{"compound": "europium(III) phosphate", "space_group": "P21/c", "method": "PBE+D3", "bulk modulus B0 [GPa]": 103, "measured": "bulk modulus = 127 GPa (polycrystal)"}